Computed values

compound; space group; system; measured; method; remark; result
HfSiC2; P6_3mc; -; -; r2SCAN; doubtful: it includes the strain energy of another functional's geometry; ΔHf -0.17 eV/atom
SiO2; C2; -3% uniaxial deformation along [010]; unstrained SiO2 (P3221): volume = 12.54 Å³/atom (diffraction); BKS (force field); -; V/N 17.4 Å³ per atom